{"compound": "B₃P₂N", "space_group": "Cmc2₁", "method": "PBEsol", "remark": "without LO-TO splitting", "top optical phonon [cm⁻¹]": 938}
{"compound": "Na₂FCl", "space_group": "P4/mmm", "method": "PBEsol", "mean electron mass [electron masses]": 0.47}
{"compound": "RbAu", "space_group": "Pm-3m", "system": "on the lattice of CsAu", "method": "PBEsol", "mean distance to the nearest neighbour [Å]": 3.614, "mean distance from the Rb site to its 8 nearest neighbours [Å]": 3.614}
{"compound": "HfMoP₂", "space_group": "Imm2", "method": "optB88-vdW", "calculated band gap [eV]": 0.00}
{"compound": "Mg6TeSeO12", "space_group": "R-3", "method": "PBE", "remark": "doubtful: it includes the strain energy of another functional's geometry", "energy of formation [eV per atom]": -2.00}
{"compound": "CuGaSSe", "space_group": "Cc", "method": "PBE", "lowest optical phonon at the zone centre (negative if imaginary) [cm⁻¹]": 70.37}
{"compound": "WMoS₂Se₂", "space_group": "P6̄m2", "system": "-0.75% [11̄00] uniaxial strain", "method": "PBE+D3(BJ)", "volume [Å³ per atom]": 18.4}
{"compound": "rutile TiO2", "space_group": "P42/mnm", "system": "-0.75% biaxial strain in the (001) plane", "method": "r2SCAN", "remark": "without LO-TO splitting", "top optical phonon [cm⁻¹]": 826, "expt.": "unstrained TiO2 (P42/mnm): highest zone-centre phonon 828 cm⁻¹ (300 K, polarised Raman)"}